Computed values

r²SCAN+rVV10 gives 1T-NiTe2 in P-3m1, no. 164 a density of states within about 0.2 eV of the Fermi energy of 0.500 states/eV per atom and an avg. Fermi velocity vF of 6.222 10⁵ m/s. PBEsol predicts that TaNb2W3C5 in Cm, no. 8 (+2% biaxial strain in the (010) plane, other dimensions held) has a density of states within about 0.4 eV of the Fermi energy of 0.401 states/eV per atom, a strain energy of 17.09 meV atom⁻¹ and an average in-plane stress (σxx + σyy)/2 (tensile > 0) of 12.20 GPa. PBE predicts that Ga2Al2N3As in Cm, no. 8 (+1.5% uniaxial strain along [001]) has a volume of 13.9 Å^3/atom. PET-OMat-S (machine-learned potential) predicts that MnTe in R-3m, no. 166 has a volume of 23.9 Å^3/atom. When MnTe (P63/mmc) is measured, the volume is 24.89 Å³/atom (diffraction). SevenNet-0 (machine-learned potential) predicts that RePtSb in F-43m, no. 216 has a volume of 19.5 Å^3/atom. PBE+D3(BJ) gives Sn2SSe3 in C2/m, no. 12 (-2% biaxial strain in the (100) plane) a lattice constant a of 25.18 angstrom, a unit-cell edge length b of 3.725 angstrom, a lattice constant c of 6.442 angstrom, a calculated density of 5.757 g/cm^3, a nearest-neighbor distance averaged over all atoms of 2.661 angstrom and a d_min(Se–first shell) of 2.694 angstrom. GFN1-xTB (tight binding) gives 4H-Ge in P63/mmc, no. 194 an E − E(P43212) of -145.5 meV atom⁻¹. PW91 gives RuAl2 in P4/mmm, no. 123 a volume of 17.0 Å^3/atom. SevenNet-0 (machine-learned potential) predicts that InSc3Al2N6 in P3m1, no. 156 has a volume of 13.5 Å^3/atom. LDA predicts that VTiO4 in Cmmm, no. 65 has a density of states within about 0.2 eV of the Fermi energy of 0.511 states/eV per atom, a spin polarisation near the Fermi level of 88.90 % and a maximum site-projected spin moment of 0.890 μB. PBEsol predicts that a 2D sheet of VTe2 has a maximum site-projected spin moment of 0.871 μB. GW (G₀W₀@PBEsol) predicts that WMoTe4 in P-6m2 (at 2 GPa) has a theoretical minimum vertical band gap of 1.248 eV. PBE predicts that RuCo2Si6 in P-3m1, no. 164 (at 20 GPa) has a lattice constant a of 3.682 angstrom, a lattice constant c of 9.483 angstrom, a calculated density of 5.779 g/cm^3, a nearest-neighbor distance averaged over all atoms of 2.239 angstrom, a d_min(Si–first shell) of 2.189 angstrom and a maximum first-shell Si–neighbour separation r_max of 2.613 angstrom. PET-OMat-S (machine-learned potential) predicts that MoNb6N7 in R-3m, no. 166 has a volume of 10.9 Å^3/atom. PBE predicts that a sheet of V2MoO8 (+1% uniaxial strain along a shortest lattice vector, other dimensions held) (remark: doubtful) has an EA of 7.14 eV. r2SCAN gives AgI in Fm-3m a Voigt–Reuss–Hill shear modulus of 11.93 GPa, a polycrystalline Young's modulus (Hill) of 32.49 GPa, an elastic stiffness coefficient c11 of 57.74 GPa, an elastic stiffness coefficient c12 of 29.96 GPa and an elastic stiffness coefficient c44 of 10.77 GPa. When AgI (β, P63mc) is measured, the shear modulus is 4.4 GPa and the Young's modulus is 12 GPa. HSE06@PBE gives AlBN2 in Cm, no. 8 a theoretical minimum vertical band gap of 3.682 eV. PBE predicts that GaSb in P63mc (on the lattice of InSb) has a minimum optical phonon frequency ω_min at the Γ point (imaginary modes negative) of 45.67 cm⁻¹. r2SCAN gives MoW2S9 in Cmmm (at 4 GPa) a density of states within about 0.4 eV of the Fermi energy of 0.547 states/eV per atom. rev-vdW-DF2 predicts that ZnPb2SnO5 in P3m1, no. 156 (+0.8% biaxial strain in the (0001) plane) has a strain energy of 1.231 meV atom⁻¹ and an average in-plane stress (σxx + σyy)/2 (tensile > 0) of 1.659 GPa. LAK gives TaNbMo2Co12 in P-6m2, no. 187 (+1% biaxial strain in the (0001) plane) (remark: doubtful) a net spin moment of 0.49 μB/atom. PBEsol predicts that a sheet of C (+3.2% biaxial strain in its plane) has a strain energy of 65.34 meV atom⁻¹ and an average in-plane stress σ2D (+ tensile, − compressive) of 11.60 N/m. PBEsol gives cubic LaH2 a volume of 14.6 Å^3/atom. Measurements on it find a volume of 15.09 Å³/atom (diffraction). PBE gives CaO (+2% biaxial strain in the (001) plane) a calculated density of 3.193 g/cm^3, a nearest-neighbor distance averaged over all atoms of 2.394 angstrom, a d_min(Ca–first shell) of 2.394 angstrom, a maximum first-shell Ca–neighbour separation r_max of 2.468 angstrom and a perpendicular strain ε⊥ along the (001) normal of -1.064 %. In experiments on unstrained CaO (cubic, Fm-3m), the density is 3.4 g/cm³ (293 K). r2SCAN gives C40 CrSi2 (at 3 GPa) a volume of 11.4 Å^3/atom. Measurements on CrSi2 (P6422) at ambient pressure find a volume of 12.02 Å³/atom (diffraction). HSE06@PBE gives a 2D sheet of Mo2Te3S (+4.8% biaxial strain in its plane) (remark: doubtful) an EA of 3.96 eV. r2SCAN predicts that SrGaSi2 in P4/mmm, no. 123 (at 0.5 GPa) has a lattice constant a of 4.404 angstrom, a calculated density of 4.249 g/cm^3, a nearest-neighbor distance averaged over all atoms of 3.078 angstrom and an average Ga-site bond length (12 nearest neighbors) of 3.090 angstrom. r2SCAN gives Mg3NiCr8O16 in Cm a net spin moment of 0.07 μB/atom. SevenNet-0 (machine-learned potential) predicts that BaPbZr2O6 in Amm2, no. 38 has a ΔHf of -2.86 eV per atom. RPBE predicts that Sc3LaB in Pm-3m, no. 221 has a density of states within about 0.2 eV of the Fermi energy of 1.533 states/eV per atom. PBEsol predicts that In5Al3P4As4 in Cm has a lattice constant a of 17.91 angstrom, a unit-cell edge length b of 4.115 angstrom, a lattice constant c of 13.68 angstrom, a calculated density of 4.542 g/cm^3, a nearest-neighbor distance averaged over all atoms of 2.473 angstrom and a ∠(a, c) of the conventional cell of 128.5 deg. r2SCAN predicts that Sr2AlTaO6 in C2/m, no. 12 has a theoretical minimum vertical band gap of 4.155 eV.